First-principles data

HSE06@PBE predicts that Ga2 In1 P3 (I-4m2, no. 119) (+2.25% biaxial (110) strain at constant perpendicular cell length) has a calculated smallest direct gap of 1.666 eV. hybrid DFT (HSE06) gives α-quartz SiO2 (P3121) (-1% biaxial strain in the (0001) plane) a calculated smallest direct gap of 8.017 eV. As measured, unstrained SiO2 (P42/mnm) has an optical gap of 8.75 eV (single crystal, 290 K, optical absorption threshold). HSE06@PBE predicts that ordered Mg0.25Zn0.75O (Pm, no. 6) ([100]–[001] shear strain: +4.5%) has a calculated smallest direct gap of 2.990 eV. Experimentally, Mg0.25Zn0.75O (alloy, wurtzite, P63mc) has a band gap of 3.8 eV (film, 300 K, optical absorption). HSE06@PBE gives C5 Hf1 Si4 (P3m1, no. 156) a calculated smallest direct gap of 2.195 eV. DFT (PBE) predicts that Mg4 O7 Zn3 (R3m, no. 160) (under 8 GPa) has a calculated smallest direct gap of 2.419 eV. hybrid DFT (HSE06) predicts that InGaPAs (P3m1) (+1.2% biaxial strain in the (0001) plane) has a calculated smallest direct gap of 0.595 eV. revPBE gives Lu1 O8 V2 Y1 (I-4m2, no. 119) ((001) in-plane biaxial strain of +1%) a calculated smallest direct gap of 2.930 eV. DFT (PBEsol) predicts that rhombohedral KNbO3 (R3m) (+2% uniaxial strain along [11-20], other dimensions held) has a calculated smallest direct gap of 3.116 eV. HSE06@PBE gives Bi1 Ga1 In2 O6 (R3, no. 146) a calculated smallest direct gap of 3.505 eV. HSE06@PBE predicts that Ta2O5 (Cmmm) (-0.5% biaxial strain in the (100) plane) has a calculated smallest direct gap of 4.603 eV. As measured, unstrained Ta2O5 (Amm2) has a band gap of 4.0 eV (powder, diffuse reflectance). DFT (PBEsol) gives YGaAl2N4 (Pm) (on the lattice of InGaAl2N4) a calculated smallest direct gap of 2.978 eV. hybrid DFT (HSE06) gives O6 Pb2 Sn1 Ti1 (Fm-3m, no. 225) a calculated smallest direct gap of 3.702 eV.